In experiments on BaCrF6 (R-3m) at ambient pressure, the volume is 13.83 Å³/atom (diffraction). BaCrF6 (barium chromium fluoride) (R-3m) (at a pressure of 4 GPa) was studied in r²SCAN+rVV10, where its volume equals 12.9 Å³ per atom.